Simulation summary

1. VNbAs2Br2 (No. 8): PBE+D3(BJ) density of states N(E) averaged over approximately EF ± 0.2 eV 0.735 states/eV per atom, spin polarisation near the Fermi level -32.17 %, largest single-site spin moment (m_max) 0.735 Bohr magnetons
2. NbSiAs (100) surface (No. 129), 3.5 Å slab: PBEsol vacuum work function 4.31 eV
3. In8Te2Se5S (No. 6), two-dimensional structure, 2L: PBE+D3(BJ) average distance from each atom to its closest neighbor 2.665 Å, thickness between the outermost atoms 14.23 Å, average layer spacing d_avg 8.435 Å
4. Na3Li3CdBr8 (No. 12), neutral Cd-on-Na antisite (site 1 of 2), vs. pure elements, 30 atoms/cell: r²SCAN E_form 3.57 eV
5. RuNiSi (Pm), neutral Si vacancy (site 2 of 4), 24-atom cell, from the pure elements: PBEsol E_form 2.98 eV
6. ZrSnS4 (No. 10): PBE+D3(BJ) bulk modulus B 35 GPa
7. 15R-ZnS (R3m), neutral S vacancy (site 3 of 5), 40-atom cell: HSE06@PBE computed width of the largest electronic gap close to EF 2.532 eV, computed energy gap between occupied and unoccupied states 2.532 eV; vs experiment: undoped ZnS (phase not stated): band gap 3.8 eV (direct)
8. bcc molybdenum (111) surface, 6.3 Å slab: PBEsol average distance from each atom to its closest neighbor 2.595 Å, film thickness measured between the outermost atomic centers 5.020 Å, minimum interatomic distance 2.510 Å
9. cobalt antimony sulfide (No. 198), P-on-S substitution, 1-in-8 replacement: rSCAN computed width of the largest electronic gap close to EF 0.514 eV, computed energy gap between occupied and unoccupied states 0.000 eV; vs experiment: undoped CoSbS (pararammelsbergite type, Pbca): band gap 0.5 eV (thermal gap, from data above 600 K, resistivity vs temperature)
10. ZnAl2 (P-3m1), under -3% of biaxial strain in the (0001) plane ({111} on the underlying cubic axes): PBE (remark: doubtful) density of states N(E) averaged over approximately EF ± 0.4 eV 0.327 states/eV per atom
11. silicon dioxide (No. 5): PBEsol computed width of the largest electronic gap close to EF 5.692 eV, computed energy gap between occupied and unoccupied states 5.692 eV; vs experiment: SiO2 (phase not stated): band gap 9.0 eV (indirect)
12. Ge4STeSe2 (No. 6): rVV10 average distance from Se to its 3 nearest neighbors 2.634 Å, average distance from Te to its 3 nearest neighbors 2.808 Å
13. silver subfluoride (Ag2F), (10-10) facet, 7.6 Å slab: PBE density of states N(E) averaged over approximately EF ± 0.2 eV 0.134 states/eV per atom
14. zinc-blende aluminium phosphide (No. 216): PBEsol lattice parameter along the a axis 5.476 Å; vs experiment: a = 5.463 Å
15. CoCuSi4 (R-3m), neutral Cu-on-Si antisite (10-fold site), 24-atom cell, from the pure elements: PET-OMat-S (machine-learned potential) E_form 0.13 eV
16. GeSi2 (11-20) surface (No. 156), 3.9 Å film with H-terminated surfaces: PBEsol centre-to-centre vertical distance between the film's highest and lowest atoms other than hydrogen 1.947 Å, minimum pair distance r_min (H atoms omitted) 2.342 Å
17. GaAl3As3Sb (No. 160), neutral As-on-Ga antisite, vs. pure elements, 32 atoms/cell: r²SCAN E_form 1.89 eV
18. antimony sulfide (No. 12), two-dimensional structure, 2L: RPBE+D3(BJ) electron affinity (EA) 4.65 eV
19. Ga2Al2P3As (Pmm2), neutral Ga-on-Al antisite, 32-atom cell: HSE06@PBE computed width of the largest electronic gap close to EF 2.052 eV, computed energy gap between occupied and unoccupied states 2.052 eV
20. TiAuCu2 (P4/mmm), (110) surface, 6.7 Å film: PBEsol density of states N(E) averaged over approximately EF ± 0.2 eV 0.889 states/eV per atom, spin polarisation near the Fermi level 29.27 %, largest single-site spin moment (m_max) 0.468 Bohr magnetons
21. cesium peroxide (No. 71): HSE06@PBE computed width of the largest electronic gap close to EF 3.298 eV, computed energy gap between occupied and unoccupied states 3.298 eV
22. In6C3Te2S (Cm): r2SCAN+D3(BJ) computed bandgap 0.00 eV
23. ThCr2Si2-type SrCo2P2 (101) surface, 10.6 Å slab: WC (remark: doubtful: it includes the strain energy of another functional's geometry) E_surf 1.46 J/m²
24. TiRu2 (001) surface (No. 141), 11.7 Å slab: PBEsol density of states N(E) averaged over approximately EF ± 0.2 eV 1.350 states/eV per atom
25. Mg3SSe2 (No. 119): PBEsol mean atomic volume 24.9 Å³ per atom
26. Co4HfZrSi4 (No. 12): r2SCAN+rVV10 density of states N(E) averaged over approximately EF ± 0.2 eV 0.434 states/eV per atom
27. trigonal selenium, neutral Se interstitial, vs. pure elements, 27 atoms/cell: LDA (remark: doubtful: it includes the strain energy of another functional's geometry) E_form 1.70 eV
28. ordered Ga0.5Al0.5N (11-20) surface (No. 156), 4.7 Å slab: PET-MAD-S 1.6 (machine-learned potential) E_surf 2.25 J/m²
29. ordered Ga0.75Al0.25As (No. 156): r²SCAN lattice parameter along the a axis 3.997 Å, unit-cell parameter c 13.17 Å
30. GeSSe (No. 156), neutral S-on-Se antisite (site 1 of 2), vs. pure elements, 24 atoms/cell: PBE+D3 E_form -0.29 eV
31. ordered Hf0.75Zr0.25O2 (No. 111): r²SCAN lattice parameter along the a axis 5.067 Å, unit-cell parameter c 5.209 Å
32. MgGeNP (No. 156): PBEsol mean atomic volume 16.7 Å³ per atom